Simulation summary

When C3H7NO5 (P21/c) is calculated with r²SCAN+rVV10, the average volume per atom is 8 Å³/atom. As measured, C3H7NO5 (P21/c) has a volume of 8.75 Å³/atom (295 K, diffraction).

We ran r²SCAN+rVV10 on AgKRbSb (P21/m) and found that its average volume per atom is 35 Å³/atom.